Calculated properties

[GFN1-xTB (tight binding)] Ti5CN4 in C2/m, +1.5% shear deformation between [001] and [010]: strain energy Es = 0.695 meV atom⁻¹, σ_shear = 1.592 GPa
[DFT-PBE] TaW3O8 (tantalum tungsten oxide) in Pmmm, -2.25% (100) biaxial strain: electronic density of states near the Fermi level (within about 0.4 eV) = 0.426 states/eV per atom, strain energy Es = 21.31 meV atom⁻¹, mean in-plane stress (negative in compression) = -12.71 GPa
[DFT-PBEsol] SnGe3Te4 in R-3m: bulk modulus = 53 GPa [experiment: SnGe3Te4 (alloy, R3m): bulk modulus 34 GPa (resonant ultrasound spectroscopy at room temperature)]
[PET-OMat-S (machine-learned potential)] SnSi2Ge3 in I-4m2: G_VRH = 38.66 GPa, modulus of elasticity (Hill average) = 95.39 GPa, elastic stiffness constant C11 = 116.7 GPa, elastic stiffness constant C12 = 21.79 GPa, elastic stiffness constant C13 = 41.25 GPa, elastic stiffness constant C33 = 95.72 GPa